Simulation summary

## AgC2N3 [Pnma]
r²SCAN results
a: 16.05 Å
b-axis length: 3.538 Å
lattice parameter c: 6.207 Å
expt.: a = 16.133, b = 3.612, c = 5.983 Å (diffraction, on the paper's own axes)

## In3Ga3PAs5 [Pm]
r²SCAN results
a: 5.862 Å
b-axis length: 4.133 Å
lattice parameter c: 12.40 Å

## InAl2P2As [P63mc], Si substituting for As, 1 in 8
r²SCAN results
a: 3.988 Å
lattice parameter c: 19.96 Å
average distance from the dopant site to its 4 nearest neighbors: 2.502 Å
change in average atomic volume: -0.222 %

## Y2Sc2Ge2N [I4/mmm]
r²SCAN results
a: 4.298 Å
lattice parameter c: 15.13 Å

## A15 Nb3Sn [Pm-3n], Ca substituting for Nb, 1 in 24
r²SCAN results
a: 5.334 Å
average distance from the dopant site to its 14 nearest neighbors: 3.185 Å
change in average atomic volume: 1.668 %

## Ga2S2Te [I4_1md], niobium replacing gallium (NbGa), 1 in 16
HSE06 results
a: 7.195 Å
lattice parameter c: 10.34 Å
average distance from the dopant site to its 4 nearest neighbors: 2.502 Å
change in average atomic volume: 1.476 %

## Pb2SnS2Te [P-3m1]
HSE06 results
a: 4.308 Å
lattice parameter c: 10.56 Å
theoretical density: 7.090 g/cc
mean nearest-neighbour distance: 3.008 Å
minimum interatomic distance: 2.949 Å

## ZnO [F-43m], arsenic replacing oxygen (AsO), 1 in 16
r²SCAN results
a: 4.626 Å
average distance from the dopant site to its 4 nearest neighbors: 2.329 Å
change in average atomic volume: 4.249 %

## Ti3NbGe5Si3 [P2]
r²SCAN results
a: 4.933 Å
b-axis length: 8.491 Å
lattice parameter c: 5.008 Å

## In4Sn5 [I4/mmm]
r²SCAN results
a: 10.24 Å
lattice parameter c: 4.611 Å

## CdHg3Zn2S6 [Cm]
GGA-PBEsol results
a: 6.952 Å
b-axis length: 4.014 Å
lattice parameter c: 20.03 Å

## V6IrAl [Pm-3]
r²SCAN results
a: 4.760 Å

## Al2S2Se [C2/m]
r2SCAN+D3(BJ) results
a: 19.59 Å
b-axis length: 3.565 Å
lattice parameter c: 6.021 Å
theoretical density: 3.118 g/cc
mean nearest-neighbour distance: 2.286 Å
conventional unit cell angle β: 93.10 deg

## Hf2Zr3TiN6 [C2/m]
r²SCAN results
a: 5.517 Å
b-axis length: 9.566 Å
lattice parameter c: 5.553 Å

## SrLa5Ag6, film, in (010) orientation,, about 8 Å thick ({110} on the underlying cubic axes)
GGA-PBEsol results
a: 5.327 Å
b-axis length: 7.501 Å
mean nearest-neighbour distance: 3.163 Å
out-of-plane distance between the outermost atoms: 5.478 Å

## D03 Fe3Al, gold replacing iron (AuFe) (next to 8 Fe), 1 in 24
r²SCAN results
a: 5.824 Å
average distance from the dopant site to its 8 nearest neighbors: 2.582 Å
change in average atomic volume: 1.967 %

## ordered HgSe0.5Te0.5 [P-4m2]
r²SCAN results
a: 4.529 Å
lattice parameter c: 12.65 Å

## BaTlSb [P6_3mc]
GGA-PBEsol results
a: 4.835 Å
lattice parameter c: 11.01 Å
theoretical density: 6.904 g/cc
mean nearest-neighbour distance: 3.193 Å
minimum interatomic distance: 3.098 Å

## Hf2Nb3C2N3 [C2/m]
r²SCAN results
a: 10.60 Å
b-axis length: 3.170 Å
lattice parameter c: 7.760 Å
theoretical density: 10.22 g/cc
mean nearest-neighbour distance: 2.195 Å
conventional unit cell angle β: 119.0 deg

## Sc3PtGa5 [P-62m]
r²SCAN results
a: 6.646 Å
lattice parameter c: 4.094 Å
theoretical density: 7.196 g/cc
mean nearest-neighbour distance: 2.640 Å
minimum interatomic distance: 2.551 Å

## TiIr6Rh [Fm-3m], cobalt replacing rhodium (CoRh), 1 in 4
r²SCAN results
a: 7.672 Å
average distance from the dopant site to its 12 nearest neighbors: 2.704 Å
change in average atomic volume: -0.462 %

## ordered Ga0.75Al0.25As0.25Sb0.75 [Pmm2]
r²SCAN results
a: 4.258 Å
b-axis length: 8.526 Å
lattice parameter c: 6.020 Å

## GeS2 [Fdd2], titanium replacing germanium (TiGe) (site 1 of 2), 1 in 12
r²SCAN results
a: 11.70 Å
b-axis length: 22.62 Å
lattice parameter c: 7.214 Å
average distance from the dopant site to its 4 nearest neighbors: 2.366 Å

## zinc blende AlP [F-43m], antimony replacing phosphorus (SbP), 1 in 27
HSE06 results
a: 5.501 Å
average distance from the dopant site to its 4 nearest neighbors: 2.564 Å
change in average atomic volume: 1.356 %

## SrMg2PtIn [I4mm]
r²SCAN results
a: 4.429 Å
lattice parameter c: 12.61 Å

## Zr3SiO8 [I-42m]
HSE06 results
a: 4.952 Å
lattice parameter c: 10.42 Å

## ordered Mg0.25Zn0.75S [I-42m], beryllium replacing magnesium (BeMg), 1 in 4
r²SCAN results
a: 5.406 Å
lattice parameter c: 10.80 Å
average distance from the dopant site to its 4 nearest neighbors: 2.173 Å
change in average atomic volume: -2.667 %

## Ca2Ir3O8 [R-3m], silver replacing calcium (AgCa), 1 in 4
r²SCAN results
a: 6.262 Å
lattice parameter c: 15.14 Å
average distance from the dopant site to its 6 nearest neighbors: 2.457 Å
change in average atomic volume: 0.121 %

## NiPS [P21/c]
r²SCAN results
a: 5.698 Å
b-axis length: 5.512 Å
lattice parameter c: 5.694 Å
theoretical density: 4.654 g/cc
mean nearest-neighbour distance: 2.184 Å
conventional unit cell angle β: 103.8 deg

## GaAl4BN6 [P3]
r²SCAN results
a: 5.256 Å
lattice parameter c: 4.863 Å

## Sr2CuO2ClI [I4mm]
r²SCAN results
a: 3.993 Å
lattice parameter c: 18.26 Å
theoretical density: 4.942 g/cc
mean nearest-neighbour distance: 2.486 Å
average bond length from Cl to its 5 closest atoms: 2.993 Å

## fergusonite LaNbO4 [C2/c], Sr substituting for La, 1 in 4
r²SCAN results
a: 7.674 Å
b-axis length: 11.60 Å
lattice parameter c: 5.424 Å
average distance from the dopant site to its 8 nearest neighbors: 2.570 Å
change in average atomic volume: 2.131 %